{"formula": "Bi3SbSe6", "sg": "R3m, No. 160", "xc": "SCAN", "remark": "doubtful: the gap is so narrow that the bands may be crossed or inverted", "calculated electronic band gap [eV]": 0.13}
{"formula": "FeNiO2", "sg": "P4/mmm, No. 123", "xc": "MACE-MPA-0 (machine-learned potential)", "volume per atom [Å³/atom]": 10.2}
{"formula": "Pt2AgCu", "sg": "Fm-3m, No. 225", "xc": "PET-OMat-S (machine-learned potential)", "volume per atom [Å³/atom]": 15.3}
{"formula": "germanium selenide", "sg": "Pnma, No. 62", "case": "on the lattice of SnSe", "xc": "rVV10", "average distance from each atom to its closest neighbor [Å]": 2.597, "Ge-site bond length averaged over the 3 nearest neighbours [Å]": 2.683}
{"formula": "Sr2RhO2S2", "sg": "Imm2, No. 44", "case": "+1.5% uniaxial strain along [001]", "xc": "GGA-PBE", "lattice parameter along the a axis [Å]": 4.008, "cell length b [Å]": 4.526, "unit-cell edge length c [Å]": 14.54, "calculated density [g cm⁻³]": 4.713, "average distance from each atom to its closest neighbor [Å]": 2.302, "d_min(S–first shell) [Å]": 2.345}
{"formula": "ScGaAl2N4", "sg": "P4mm, No. 99", "case": "-1% uniaxial strain along [100]", "xc": "GGA-PBEsol", "strain energy [meV per atom]": 1.295, "σ (uniaxial, tension positive) [GPa]": -4.402}
{"formula": "ZrSn2S6", "case": "sheet, +0.5% biaxial strain in its plane", "xc": "GGA-PBEsol", "EA [eV]": 5.81}
{"formula": "CaGa2P2", "sg": "P63/mmc, No. 194", "xc": "LDA", "remark": "without LO-TO splitting", "highest Γ-point phonon frequency [1/cm]": 329}
{"formula": "InAlO3", "sg": "R32", "case": "-0.8% biaxial strain in the (11-20) plane", "xc": "MACE-MPA-0 (machine-learned potential)", "strain energy [meV per atom]": 1.417, "⟨σ∥⟩ (tension positive) [GPa]": -2.594}
{"formula": "KLaTe2", "sg": "R-3m, No. 166", "observed": "volume 38.36 Å³/atom (diffraction)", "xc": "LDA", "volume per atom [Å³/atom]": 36.2}
{"formula": "ZrSnS2Se2", "sg": "P3m1", "case": "+2% uniaxial strain along [1-100], other dimensions held", "xc": "PBE+D3(BJ)", "average distance from each atom to its closest neighbor [Å]": 2.622, "d_min(Sn–first shell) [Å]": 2.604, "longest Sn bond length in the first coordination shell [Å]": 2.715}
{"formula": "alpha-LiAlO2", "sg": "R-3m", "observed": "LiAlO2 (P41212): volume 10.52 Å³/atom (diffraction)", "xc": "CHGNet 0.3.0+D3(BJ) (machine-learned potential)", "volume per atom [Å³/atom]": 8.0}